{"compound": "double perovskite Ba2YTaO6", "space_group": "Fm-3m", "method": "HSE06+D3", "calculated direct gap Eg^dir [eV]": 5.05, "measured": "band gap = 4.6 eV (powder, diffuse reflectance)"}
{"compound": "LiEuPSe4", "space_group": "Ama2", "system": "on the r2SCAN+rVV10 structure", "method": "CAM-B3LYP", "calculated direct gap Eg^dir [eV]": 4.38, "measured": "optical gap = 2.0 eV (at an unstated temperature)"}
{"compound": "CdI2-type MgI2", "space_group": "P-3m1", "method": "B3LYP", "remark": "it relaxed far from the starting structure", "calculated direct gap Eg^dir [eV]": 5.23}
{"compound": "B1 LiCl", "system": "at the r2SCAN geometry", "method": "G0W0 from r²SCAN", "calculated direct gap Eg^dir [eV]": 9.55, "measured": "band gap = 9.4 eV (NaCl structure)"}
{"compound": "C-type Gd2O3", "method": "vdW-DF2", "calculated direct gap Eg^dir [eV]": 2.98, "measured": "Gd2O3 (C2/m): optical gap = 5.1 eV (roughly, at an unstated temperature, by electron energy-loss spectroscopy, on a thinned polycrystal)"}
{"compound": "Ba4B11O20F", "space_group": "Cmc21", "system": "on the r2SCAN structure", "method": "DD-RSH-CAM with spin-orbit coupling", "calculated direct gap Eg^dir [eV]": 9.13}
{"compound": "α-Cs3Sb2Cl9", "space_group": "P321", "method": "r²SCANh", "calculated direct gap Eg^dir [eV]": 3.18, "measured": "Cs3Sb2Cl9 (orthorhombic beta phase, Pnma): optical gap = 2.86 eV (UV-vis absorption)"}
{"compound": "alpha-Cd3P2", "method": "HSE06+D3", "calculated direct gap Eg^dir [eV]": 0.79, "measured": "band gap = 0.5 eV"}
{"compound": "Ba3Zr2S7", "space_group": "P42/mnm", "method": "optB86b-vdW", "calculated direct gap Eg^dir [eV]": 0.93, "measured": "band gap = 1.28 eV (single crystal, 295 K, photoluminescence peak)"}
{"compound": "CaTaO2N", "space_group": "Pmc21", "method": "HSE06+D3", "calculated direct gap Eg^dir [eV]": 2.66, "measured": "CaTaO2N (perovskite, Pnma): band gap = 2.4 eV"}
{"compound": "Ba(N3)2", "space_group": "P21/m", "method": "HSEsol", "calculated direct gap Eg^dir [eV]": 5.09}
{"compound": "KY(TeO3)2", "space_group": "Pnma", "system": "at the r2SCAN geometry", "method": "DD-RSH-CAM with spin-orbit coupling", "calculated direct gap Eg^dir [eV]": 5.70}
{"compound": "α-KNO3", "space_group": "Pnma", "method": "PBE0", "calculated direct gap Eg^dir [eV]": 5.91}
{"compound": "chalcopyrite MgSiP2", "system": "at the r2SCAN geometry", "method": "LC-ωPBE", "calculated direct gap Eg^dir [eV]": 6.34, "measured": "band gap = 2.2 eV"}
{"compound": "body-centered orthorhombic BeH2", "method": "DFT-HSE06", "calculated direct gap Eg^dir [eV]": 6.67}
{"compound": "spinel Er2CdS4", "method": "r²SCANh", "remark": "4f levels left out", "calculated direct gap Eg^dir [eV]": 2.16, "measured": "band gap = 1.8 eV (spinel)"}
{"compound": "CsCl-type CsI", "system": "structure from r2SCAN with the rVV10 vdW correction", "method": "LC-ωPBE", "calculated direct gap Eg^dir [eV]": 9.91, "measured": "band gap = 6.2 eV"}
{"compound": "spinel MnFe2O4", "space_group": "Fd-3m", "system": "on the r2SCAN+U structure", "method": "HISS", "calculated direct gap Eg^dir [eV]": 2.46}
{"compound": "alpha-Zn3P2", "system": "at the r2SCAN geometry", "method": "HISS", "calculated direct gap Eg^dir [eV]": 1.51, "measured": "band gap = 1.5 eV (tetragonal, direct)"}
{"compound": "LiSrAl3N4", "space_group": "P-1", "system": "at the r2SCAN geometry", "method": "DD-r²SCANH with spin-orbit coupling", "calculated direct gap Eg^dir [eV]": 5.21}
{"compound": "Li2WO4-I", "method": "PBE0", "calculated direct gap Eg^dir [eV]": 7.73}
{"compound": "calciotantite (CaTa4O11)", "system": "at the r2SCAN geometry", "method": "QSGW", "calculated direct gap Eg^dir [eV]": 6.76, "measured": "band gap = 4.5 eV (optical transmission)"}
{"compound": "SrO2", "space_group": "I4/mmm", "method": "r²SCANh", "calculated direct gap Eg^dir [eV]": 4.33}
{"compound": "ThOS", "space_group": "P4/nmm", "system": "on the r2SCAN structure", "method": "r²SCAN0", "calculated direct gap Eg^dir [eV]": 3.03, "measured": "band gap = 2.22 eV (single crystal, single-crystal optical absorption)"}